compound; space group; case; method; remark; result; measured
ordered In0.75Ga0.25P0.25As0.75; R3m, no. 160; +1.5% [11-20] uniaxial strain; GFN1-xTB (tight binding); -; atomic volume 26.3 Å³ per atom; -
GaCu3Ni3Ta; Pmmm, no. 47; -; optB88-vdW; -; density of states within about 0.2 eV of the Fermi energy 0.950 states/eV per atom; -
C11b tungsten disilicide; -; -; r²SCAN; -; atomic volume 13.4 Å³ per atom; volume 13.48 Å³/atom (diffraction)
CuSe (copper(II) selenide); Fm-3m, no. 225; -; r2SCAN+D3(BJ); doubtful; energy relative to the P63/mmc phase 33.55 meV/atom; -
cubic perovskite cesium calcium fluoride; Pm-3m, no. 221; -; GGA-PBEsol; -; "mass density 4.201 g cm⁻³; average nearest-neighbor distance 2.434 Å; lattice parameter along the a axis 4.496 Å; ⟨d⟩ from the Ca site to its 6 NNs 2.248 Å"; a = 4.522 Å (perovskite, cubic or pseudocubic cell)
SnCSiO6; P2, no. 3; -; GGA-PBE; -; calculated E_g^dir 2.637 eV; -
Al4GaY3O12; R3, no. 146; -; SevenNet-l3i5 (machine-learned potential); without LO-TO splitting; maximum zone-center phonon frequency (no LO-TO splitting) 746 cm^-1; -
HfTiO4; Cm; +2% uniaxial strain along [010]; HSE; -; calculated E_gap 4.61 eV; HfTiO4 (orthorhombic, Pbcn): optical gap 3.42 eV (nanostructure, nanocrystalline sputtered film, allowed indirect transition, optical transmission)
Sc5GaN6; C2/m; -; r²SCAN; doubtful: it includes the strain energy of another functional's geometry; E_f -1.84 eV/atom; -
NiCoZnO4; Imma, no. 74; -; GGA-PBEsol; -; magnetic moment per atom 0.14 Bohr magnetons per atom; -
Sn4GeSi3; R3m; -; PET-OMat-S (machine-learned potential); -; "G_VRH 19.67 GPa; VRH Young's modulus 51.70 GPa; second-order elastic constant C11 70.17 GPa; second-order elastic constant C12 25.24 GPa; second-order elastic constant C13 36.17 GPa; second-order elastic constant C33 88.59 GPa"; -
half-Heusler titanium cobalt antimonide; -; pressure: 4 GPa; rev-vdW-DF2; doubtful; reciprocal of the direction-averaged inverse hole effective mass 0.777 m0; TiCoSb (half-Heusler C1b, F-43m) at ambient pressure: hole mass 1.9 m_e (single crystal, heavy holes, ARPES)
VNiAs2; Pmn2_1, no. 31; +1.6% [100] uniaxial strain; WC; -; magnetic moment per atom 0.23 Bohr magnetons per atom; -
Nb2TaSrO6; Amm2, no. 38; -; SCAN; -; calculated E_gap 0.00 eV; -
HgKAs3O6; R3, no. 146; -; HSE06@PBE; -; calculated E_gap 2.74 eV; -
CrTlTe2; P4/mmm, no. 123; -; PET-OMat-S (machine-learned potential); doubtful: it relaxed to a cell whose proportions differ from the given one's by over 8%; atomic volume 28.1 Å³ per atom; -
ordered AlAs0.5Sb0.5; R3m, no. 160; -; LAK; -; frequency of the lowest Γ-point optical mode (negative values denote imaginary frequencies) 72.04 cm^-1; -
Lu2SbBi; R-3m, no. 166; -; GGA-PBEsol; -; E_f -0.92 eV/atom; -
In2Ga2P3Sb; Amm2; -2.4% uniaxial strain along [100]; r²SCAN; -; atomic volume 24.7 Å³ per atom; -
ordered Mg0.5Zn0.5O; P-4m2, no. 115; +2.4% equibiaxial strain in (001); GGA-PBE; -; "lattice parameter along the a axis 3.361 Å; cell parameter along the c axis 4.375 Å; mass density 4.089 g cm⁻³; average nearest-neighbor distance 2.000 Å; shortest center-to-vertex distance in the Zn coordination polyhedron 2.014 Å; distance from zinc to the furthest atom in its first coordination sphere 2.014 Å"; -
alpha-tin monoxide; -; -; r2SCAN+rVV10; -; K_0 46 GPa; bulk modulus 35 GPa
VMn3N; Pm-3m; -; SevenNet-l3i5 (machine-learned potential); -; "speed of sound (longitudinal, polycrystalline) 6.279 km/s; transverse wave speed c_T in a polycrystalline solid 3.781 km/s; Debye temperature derived from elastic moduli 574.5 K"; -
SnAuNi2; Fm-3m, no. 225; -; GGA-PBE; -; atomic volume 14.9 Å³ per atom; -
CuRuTaTi; F-43m, no. 216; -; GGA-PBE; -; "density of states within about 0.2 eV of the Fermi energy 0.810 states/eV per atom; Fermi velocity averaged over the Fermi surface 2.642 10⁵ m/s"; -